DFT-PBEsol gives Ga$_{2}$InAu$_{2}$ in P6$_{3}$/mmc, no. 194 a volume of 19.9 Å³ per atom.

DFT-PBEsol gives Be$_{4}$CsAs$_{2}$P in C2/m, no. 12 (remark: doubtful: it relaxed to a cell whose proportions differ from the given one's by over 8%) a volume of 17.4 Å³ per atom.

r²SCAN+rVV10 predicts that Ga$_{3}$N$_{2}$As in R32, no. 155 has a volume of 20.4 Å³ per atom.

DFT-HSE06 gives Hf2ZrNi4Si4 in Immm (+1% uniaxial strain along [001]) a volume of 14.0 Å³ per atom.

DFT-PBEsol predicts that AuCoBa$_{2}$ in R3m, no. 160 has a volume of 34.6 Å³ per atom.

DFT-PBEsol predicts that SnLaO$_{2}$Br in I4mm, no. 107 has a volume of 19.8 Å³ per atom.

DFT-r2SCAN predicts that Ni$_{7}$Ge$_{3}$Si in P$\bar{6}$m2, no. 187 has a volume of 11.8 Å³ per atom.

PET-OMAD-S (machine-learned potential) predicts that W7Co6 in R-3m (-1.2% biaxial strain in the (10-10) plane) has a volume of 12.7 Å³ per atom.

DFT-r2SCAN predicts that LaOs4As12 in Im-3 has a volume of 18.6 Å³ per atom.

DFT-PBEsol predicts that CuAg$_{9}$ in P4/m, no. 83 ((100) plane strained biaxially by -3%) has a volume of 15.8 Å³ per atom.

SevenNet-l3i5 (machine-learned potential) predicts that NbSb$_{6}$O$_{12}$ in R$\bar{3}$, no. 148 has a volume of 16.6 Å³ per atom.

MACE-MPA-0 (machine-learned potential) predicts that GaNiSc$_{2}$ in P4/mmm, no. 123 has a volume of 17.4 Å³ per atom.

PET-OMat-S (machine-learned potential) gives BaSi$_{7}$P$_{10}$ in P1, no. 1 ((001) plane strained biaxially by -1.6%) a volume of 20.3 Å³ per atom.

DFT-r2SCAN predicts that CoPd2Zn in P4mm (+1.5% biaxial strain in the (001) plane) has a volume of 13.6 Å³ per atom.

WC gives Pb$_{3}$Mg$_{2}$S$_{3}$Se$_{2}$ in R$\bar{3}$m, no. 166 a volume of 23.5 Å³ per atom.

DFT-PBEsol predicts that layered perovskite TiSr$_{2}$O$_{4}$ (+1.5% [110] uniaxial strain) has a volume of 13.5 Å³ per atom. In the lab, unstrained TiSr2O4 (I4/mmm) shows a volume of 13.58 Å³/atom (diffraction).